Calculated properties

PBEsol+DMFT gives a Bi substitutional on Mo in wolframite-type nickel(II) molybdate (sublattice concentration 1/8) (remark: not the ground state) a largest long-lived d-shell local moment in the paramagnetic state of 1.805 Bohr magnetons and a largest unscreened (instantaneous) d-shell local moment of 1.867 Bohr magnetons.
DFT (r2SCAN) predicts that alpha-quartz germanium(IV) oxide [P3₂21] has an incompressibility of 44 GPa. In experiments on it, the bulk modulus is 39.2 GPa (single crystal, high-pressure single-crystal X-ray diffraction).
hybrid DFT (HSE06) predicts that the (112̄0) surface of rhombohedral La₂Y₃ [R3̄m] (3.6-Å-thick slab) (remark: doubtful: it includes the strain energy of another functional's geometry) has a γ_surf of 0.96 J m-2.
r2SCAN+rVV10 gives the neutral B interstitial in tetragonal Ta₃Cr [P4/mmm] (32-atom supercell) a mean density of states in a window of roughly ±0.4 eV centred on EF of 0.999 states/eV per atom.
hybrid DFT (HSE06) gives a neutral vacancy on the Se sublattice (site 1 of 4) in a sheet of Mo₃S₂Se₄ (27-atom supercell) (remark: doubtful) an ionization potential of 5.77 eV.
DFT-PBEsol predicts that a Sn substitutional on Si in monoclinic Ba₂SiSe₄ [P2₁/m] (sublattice concentration 1/4) has a ΔE_sub of 0.91 eV.
DFT-PBEsol gives CsNa5As2 [Immm] a lattice constant a of 5.002 Å, a lattice constant b of 8.889 Å, a c lattice constant of 11.68 Å, a density of 2.544 g/cm3, an average distance from each atom to its closest neighbor of 3.030 Å and a Cs–neighbour distance averaged over the 8 closest atoms of 3.907 Å.
DFT-PBEsol predicts that the (100) surface of tetragonal Y₂ScTe₂ [P4/mbm] (12.0-Å-thick slab) has a theoretical electronic band gap of 0.00 eV.
DFT-PBEsol predicts that the (110) surface of tetragonal NbW₅Mo₄ [P4/mmm] (6.7-Å-thick slab) has a γ_surf of 3.39 J m-2.
MACE-MPA-0 (machine-learned potential) predicts that trigonal CsGaBiH [P3m1] has a lowest optical phonon frequency at Γ (imaginary shown as negative) of 52.61 cm^-1.
TASK gives a Sc substitutional on Cd in monteponite (cadmium monoxide) (sublattice concentration 1/16) a mean density of states in a window of roughly ±0.4 eV centred on EF of 0.039 states/eV per atom.
hybrid DFT (HSE06) gives tetragonal SrVAlS₄ [P4/nbm] a theoretical electronic band gap of 2.36 eV.
PET-OMAD-S (machine-learned potential) gives the (010) surface of orthorhombic Sc₂PtPdGa₄ [Amm2] (6.3-Å-thick slab) a γ_surf of 1.50 J m-2.
DFT-PBEsol predicts that a neutral P vacancy in sigma-Ni2P2O7 [P21/c] (44-atom cell, from the pure elements) (remark: not the ground state; doubtful: the cell isn't fully relaxed) has a formation enthalpy of 10.57 eV.
DFT-PBEsol gives a Br substitutional on Cl (next to 1 V) in orthorhombic K₂VCl₃F [Immm] (sublattice concentration 1/15) (remark: not the ground state) a ΔE_sub of 0.35 eV.
DFT (LDA) gives SrMnSi [P4/nmm] a magnetic moment per atom of 0.67 μ_B/atom.
DFT-PBEsol predicts that a neutral Si vacancy (site 3 of 4) in Ge2Si5C [Amm2] (32-atom cell, from the pure elements) has a formation enthalpy of 1.09 eV.
HSE03 gives a Pt substitutional on Ag (site 2 of 2) in monoclinic LaAg₄In₈ [C2/m] (with 25% platinum) a mean density of states in a window of roughly ±0.4 eV centred on EF of 0.289 states/eV per atom.
DFT-PBEsol gives the (100) surface of orthorhombic Ta₃WMo₂ [Cmmm] (6.9-Å-thick slab) a WF of 4.84 eV.
hybrid DFT (HSE06) gives tetragonal MgSc₄Ag₅ [P4/mmm] (remark: doubtful: it includes the strain energy of another functional's geometry) a formation energy of -0.27 eV per atom.
optB88-vdW predicts that the (110) surface of Sr3Cu4Al2 [C2/m] (12.0 Å film) has a mean density of states in a window of roughly ±0.2 eV centred on EF of 0.653 states/eV per atom.
DFT (r2SCAN) gives tetragonal WIr₂In [P4/mmm] a lattice constant a of 2.869 Å, a c lattice constant of 7.681 Å, a density of 17.94 g/cm3, an average distance from each atom to its closest neighbor of 2.751 Å and a shortest interatomic distance d_min of 2.712 Å.
MACE-MPA-0 (machine-learned potential) gives a neutral vacancy on the vanadium sublattice in cubic VMoMn₄ [F4̄3m] (pure-element reservoirs, 24-atom supercell) a formation enthalpy of 3.54 eV.
hybrid DFT (HSE06) predicts that the (100) surface of tetragonal MgMnPd₆ [I4mm] (7.8-Å-thick slab) has a WF of 4.61 eV.
r2SCAN+D3(BJ) predicts that the (10-10) surface of BaIrO3 [P63mc] (9.9 Å film) has a γ_surf of 0.72 J m-2.
r2SCAN+D3(BJ) gives the (010) surface of Al2AsSb [Pmc21] (14.4 Å film) an ionization potential of 5.01 eV.
r2SCAN+D3(BJ)-ATM predicts that the neutral O interstitial in orthorhombic Nb₂RuPd₅ [Pbam] (32-atom supercell) has a mean density of states in a window of roughly ±0.4 eV centred on EF of 0.451 states/eV per atom.
DFT (LDA) predicts that the (010) surface of Pb2CdSeTe2 [Imm2] (6.2 Å film) (remark: doubtful: it includes the strain energy of another functional's geometry) has a γ_surf of 0.21 J m-2.
r2SCAN+D3(BJ)-ATM predicts that the neutral O interstitial in orthorhombic SrAl [Cmcm] (Al-rich limit, 32-atom supercell) has a formation enthalpy of -5.33 eV.
LAK gives a Mg substitutional on Al (site 2 of 2) in tetragonal SrAl₂Te₄ [P4/nbm] (sublattice concentration 1/8) a theoretical largest energy gap near the Fermi level of 2.150 eV and a theoretical energy gap between occupied and unoccupied states of 0.000 eV.
SevenNet-l3i5 (machine-learned potential) predicts that the (010) surface of monoclinic Ba₂CaTaO₆ [C2/m] (11.9-Å-thick slab) has a γ_surf of 0.88 J m-2.
DFT (r2SCAN) predicts that a Cr substitutional on Sn in cubic Ti₃Sn [Pm3̄m] (sublattice concentration 1/8) has a lattice constant a of 4.134 Å, an average nearest-neighbor distance at the 12-coordinate dopant site of 2.800 Å and a relative change in volume per atom of -1.758 %.